Computed values

| Crystal | Space group | Theory | Remark | Result | expt. |
|---|---|---|---|---|---|
| Sr3Zn3BiAs2H3 | R3, No. 146 | r2SCAN | - | lowest optical-branch frequency at the BZ center (negative for an imaginary mode) 70.35 cm-1 | - |
| ilmenite-type magnesium metagermanate | R-3, No. 148 | mBJ | - | calculated electronic band gap 5.87 eV | MgGeO3 (Pbca): optical gap = 5.68 eV (polycrystal, 295 K, diffuse reflectance) |
| KTl2InF4 | Pm, No. 6 | PBEsol | without LO-TO splitting | top zone-centre optical mode 280 cm-1 | - |
| K3Ta2PO9 | P-3m1, No. 164 | MACE-MPA-0 (machine-learned potential) | - | V/N 11.5 Å³/atom | - |